Calculated properties

| Crystal | Space group | System | Method | Remark | Result | lab value |
|---|---|---|---|---|---|---|
| trigonal Al3NP2 | P3m1, no. 156 | - | DFT-PBEsol | - | elastic stiffness c44 41.91 GPa; isotropic Poisson ratio (VRH) 0.299; hardness (Vickers, empirical estimate) 7.163 GPa; longitudinal wave velocity of the polycrystalline aggregate 8.014 km s⁻¹; shear sound speed (polycrystalline) 4.288 km s⁻¹; θ_D^el 556.4 K | - |
| rock-salt ScN | Fm-3m | -3.6% biaxial strain in the (001) plane, other dimensions held | AM05 | - | calculated bandgap 0.00 eV | unstrained ScN (Fm-3m): band gap 0.9 eV |
| trigonal HfSiC2 | P3m1, no. 156 | +3% uniaxial strain along [1-100], other dimensions held | DFT-PBEsol | - | strain energy 9.171 meV atom⁻¹; σ (uniaxial, tension positive) 8.000 GPa | - |
| trigonal MoHfCP | P3m1, no. 156 | - | DFT-PBEsol | - | ρ 9.818 g/cc; average nearest-neighbor distance ⟨d_NN⟩ 2.303 Å; unit-cell edge length a 3.119 Å; lattice constant c 6.373 Å; P-site bond length averaged over the 6 nearest neighbours 2.539 Å | - |
| hcp Cd | P63/mmc | +0.8% uniaxial strain along [0001] | DFT-PBEsol | - | volume 21.2 Å³/atom | unstrained Cd (P63/mmc): volume 21.59 Å³/atom (diffraction) |
| rutile-type SiO2 | - | - | DFT-PBEsol | - | incompressibility 293 GPa | bulk modulus 316.1 GPa (single crystal, Hill average of measured single-crystal constants) |
| Nb2AsP | P-6m2 | - | DFT-PBEsol | doubtful | resistivity ρ at 300 K 23.9 micro-ohm cm | - |
| zircon-type LuPO4 | - | at 6 GPa | DFT-PBEsol | - | calculated smallest valence-to-conduction band gap at the same k-point 6.213 eV | LuPO4 (I41/amd) at ambient pressure: optical gap 8.6 eV (host exciton creation energy) |
| hexagonal ordered Ta0.5Nb0.5C | P-6m2, no. 187 | - | DFT-r2SCAN | - | θ_D^el 488.0 K | - |
| orthorhombic PdSr2O3 | Immm, no. 71 | - | DFT-PBEsol | without LO-TO splitting | highest-frequency Γ mode without LO–TO splitting 648 cm⁻¹ | - |
| rhombohedral ordered In0.5Ga0.5N | R3m, no. 160 | +1% uniaxial strain along [0001] | DFT-PBEsol | - | incompressibility 151 GPa | - |
| rhombohedral Al2PN | R3m, no. 160 | - | PET-OMAD-S (machine-learned potential) | without LO-TO splitting | highest-frequency Γ mode without LO–TO splitting 647 cm⁻¹ | - |
| tetragonal Al2ScN3 | I-4m2, no. 119 | -0.5% uniaxial strain along [110] | DFT-PBEsol | - | unit-cell edge length a 3.196 Å; lattice constant c 13.69 Å; ρ 3.348 g/cc; average nearest-neighbor distance ⟨d_NN⟩ 1.941 Å; shortest Al–X distance (X in the first shell) 1.917 Å; distance from aluminum to the furthest atom in its first coordination sphere 1.919 Å | - |
| hexagonal Mg7Li | P-6m2, no. 187 | - | PET-OMAD-S (machine-learned potential) | - | shear sound speed (polycrystalline) 3.393 km s⁻¹; θ_D^el 400.9 K | - |
| cubic AlSb | F-43m, no. 216 | -1.5% biaxial strain in the (110) plane | DFT-PBE | - | volume 29.6 Å³/atom | unstrained AlSb (F-43m): volume 28.86 Å³/atom (diffraction) |
| hexagonal AlB2 | P6/mmm, no. 191 | - | DFT-PBEsol | - | unit-cell edge length a 3.001 Å; lattice constant c 3.263 Å; ρ 3.172 g/cc; average nearest-neighbor distance ⟨d_NN⟩ 1.948 Å; average distance between Al and its 12 nearest neighbours 2.380 Å | a = 3.004, c = 3.252 Å (polycrystal, 295 K, X-ray diffraction), density 3.19 g/cm³ (298 K) |
| w-AlN | - | at 3 GPa | HSE06+D3(BJ) | - | calculated bandgap 5.67 eV | AlN (P63mc) at ambient pressure: band gap 6.02 eV |
| cubic ordered W0.875Mo0.125 | Pm-3, no. 200 | - | DFT-PBEsol | - | electron-phonon coupling strength λ 0.274; 300 K electron mean free path 10.95 nm | - |
| hexagonal ordered WGe0.5Si0.5 | P-6m2, no. 187 | - | PET-MAD-S 1.6 (machine-learned potential) | - | lowest zone-centre optic mode frequency (negative when imaginary) 154.6 cm⁻¹ | - |
| Ti2CSn MAX phase | - | +2% uniaxial strain along [0001] | PET-OMat-S (machine-learned potential) | - | strain energy 4.126 meV atom⁻¹; σ (uniaxial, tension positive) 4.205 GPa | - |
| body-centered tetragonal In | - | +0.5% biaxial strain in the (110) plane | PET-OMAD-S (machine-learned potential) | - | volume 25.6 Å³/atom | unstrained In (I4/mmm): volume 26.14 Å³/atom (diffraction) |
| hexagonal GaN | - | -2.25% biaxial strain in the (0001) plane, other dimensions held | CHGNet 0.3.0+D3(BJ) (machine-learned potential) | - | strain energy 14.78 meV atom⁻¹; mean in-plane normal stress in the tension-positive convention -9.874 GPa | - |
| B2 RuHf | - | - | PET-OMat-S (machine-learned potential) | - | volume 17.0 Å³/atom | volume 16.90 Å³/atom (diffraction) |
| Pt | Fm-3m | - | DFT-PBEsol | - | electronic density of states near the Fermi level (within about 0.2 eV) 1.764 states/eV per atom; Fermi velocity averaged over the Fermi surface 4.378 10⁵ m/s; intraband plasma frequency ω_p (isotropic average) 8.881 eV; directionally averaged resistivity–mean free path product 3.454 10⁻¹⁶ Ω m² | plasma energy 5.1 eV |